DFT results

crystal	symmetry	functional	remark	average volume per atom [Å^3/atom]	measured
YMn2Ge2	I4/mmm, No. 139	r²SCAN	doubtful	18.4	-
TiS2	Pca21	r²SCAN	-	17.4	TiS2 (C2/m): volume 39.12 Å³/atom (diffraction)